* MnCdSSe (Cm, #8): r2SCAN (remark: doubtful: it includes the strain energy of another functional's geometry) formation energy from the elements -0.9 eV per atom
* CdSe (P6$_{3}$/mmc, #194): PET-MAD-S 1.6 (machine-learned potential) mean atomic volume 23 Å³ per atom [measured: CdSe (P63mc): volume 28.05 Å³/atom (diffraction)]
* PbMgSeTe (R3m): AM05 CBM effective mass 0.22 m₀
* Ca$_{2}$SbNbO$_{6}$ (P4/mmm, #123): PBE mean atomic volume 14 Å³ per atom
* PdS$_{2}$ (Pbca, #61): optB88-vdW (remark: doubtful: it includes the strain energy of another functional's geometry) formation energy from the elements -0.4 eV per atom [measured: formation enthalpy -81 kJ/mol (298 K, thermochemical tables)]
* B$_{6}$P (R$\bar{3}$m, #166), +1% [0001] uniaxial strain, lateral dimensions fixed: HSE06 theoretical E$_{g}$^dir 3.503 eV
* orthorhombic NiGe (Pnma), +0.75% biaxial strain in the (001) plane: PET-OMAD-S (machine-learned potential) mean atomic volume 13 Å³ per atom [measured: unstrained NiGe (Pnma): volume 13.40 Å³/atom (diffraction)]
* MnO2 (I41/amd): LDA (remark: not the ground state; doubtful) mean density of states in a window of roughly ±0.2 eV centred on E$_{F}$ 0.335 states/eV per atom, spin polarization around the Fermi energy 36.24 %
* CuAsF$_{4}$ (Cmmm, #65), 9 GPa: PBE mean atomic volume 13 Å³ per atom
* SnAl$_{2}$BaO$_{6}$ (P4/mmm, #123): MACE-MPA-0 (machine-learned potential) bulk elastic modulus 164 GPa
* LiPSe$_{2}$ (C2/m, #12): PET-OMat-S (machine-learned potential) lowest Γ-point phonon frequency excluding acoustic modes (imaginary reported as negative) 58.33 cm^-1
* brownmillerite In$_{2}$Ba$_{2}$O$_{5}$: MACE-MPA-0+D3(BJ) (machine-learned potential) formation energy from the elements -2.3 eV per atom
* Cd$_{2}$RbKO$_{3}$ (R$\bar{3}$m, #166), 3 GPa: PBEsol+U theoretical bandgap 0.0 eV
* HfSn3O8 (C222): r2SCAN theoretical bandgap 3.2 eV
* ordered OsGe$_{0.25}$Si$_{0.75}$ (R3, #146), biaxial ε$_{∥}$ = -3%, (11$\bar{2}$0) plane: PBE (remark: doubtful: the gap is so narrow that the bands may be inverted) orientationally averaged effective hole mass (harmonic average) 1.122 m₀
* Al$_{2}$Ru (P$\bar{3}$m1, #164): r2SCAN formation energy from the elements -0.3 eV per atom
* ordered Sn$_{0.5}$Si$_{0.5}$O$_{2}$ (P2$_{1}$, #4): r2SCAN (remark: doubtful: it includes the strain energy of another functional's geometry) formation energy from the elements -2.2 eV per atom
* ScBP2 (P-3m1), at 5 GPa: PBEsol mean atomic volume 14 Å³ per atom
* La2AgInSb4 (P-4m2), at 6 GPa: r2SCAN relative volume variation -9.031 %
* EuTiO3 (Pm-3m), at 9 GPa: PBEsol largest local spin magnetic moment μ$_{spin}$ 6.485 μ_B
* Mg$_{2}$Yb (P6$_{3}$/mmc, #194): PBEsol mean density of states in a window of roughly ±0.4 eV centred on E$_{F}$ 0.665 states/eV per atom
* Pb2Zr2N3Cl3 (Pmm2): PET-MAD-S 1.6 (machine-learned potential) (remark: doubtful: it relaxed to a cell whose proportions differ from the given one's by over 8%) lowest Γ-point phonon frequency excluding acoustic modes (imaginary reported as negative) -224.6 cm^-1
* Ta$_{2}$ScAlO$_{8}$ (I$\bar{4}$, #82): PBE theoretical density 7.429 g cm⁻³, mean NN distance 1.898 Å, a-axis lattice constant 4.918 Å, unit-cell edge length c 10.38 Å, mean bond length between the Al site and its 8 nearest neighbours 2.247 Å
* VHf$_{2}$TiO$_{8}$ (Pmmm, #47): r2SCAN largest local spin magnetic moment μ$_{spin}$ 1.014 μ_B
* Ga$_{6}$PAs$_{2}$Sb$_{3}$ (Pm, #6), +1% [010] uniaxial strain, lateral dimensions fixed: PBEsol theoretical bandgap 0.0 eV
* SnAl$_{2}$Ga$_{2}$O$_{8}$ (C2/m, #12), biaxial ε$_{∥}$ = +2%, (100) plane: r2SCAN a-axis lattice constant 11.80 Å, b 3.116 Å, unit-cell edge length c 9.656 Å, theoretical density 4.965 g cm⁻³, mean NN distance 1.854 Å, distance from gallium to the closest atom in its first coordination shell 1.946 Å
* rutile HfO2 (P42/mnm), +2% biaxial strain in the (001) plane, other dimensions held: LDA theoretical E$_{g}$^dir 3.592 eV [measured: unstrained HfO2 (monoclinic, P21/c): smallest direct gap 5.61 eV (powder, 300 K, diffuse reflectance)]
* Al$_{10}$CoTi$_{5}$ (P4mm, #99): PET-OMat-S (machine-learned potential) bulk elastic modulus 111 GPa
* Ag$_{2}$AuPd (Pmm2, #25), biaxial ε$_{∥}$ = -1%, (001) plane: EAM (force field) mean atomic volume 16 Å³ per atom
* PbSiGe$_{2}$ (P3m1, #156), 3 GPa: PBE a-axis lattice constant 4.125 Å, unit-cell edge length c 6.960 Å, theoretical density 6.161 g cm⁻³, mean NN distance 2.480 Å, distance from germanium to the closest atom in its first coordination shell 2.399 Å, largest Ge–ligand distance in the first coordination shell 2.719 Å
* ottemannite Sn2S3 (Pnma), +3% biaxial strain in the (010) plane: rVV10 orientationally averaged effective hole mass (harmonic average) 0.789 m₀, elastic strain energy 6.197 meV/atom, direction-averaged in-plane stress σ$_{ip}$ (positive for tension) 1.240 GPa
* Y3AlO6 (R3), -3.6% uniaxial strain along [11-20], other dimensions held: PBEsol elastic strain energy 15.72 meV/atom, uniaxial stress (tension positive) -11.11 GPa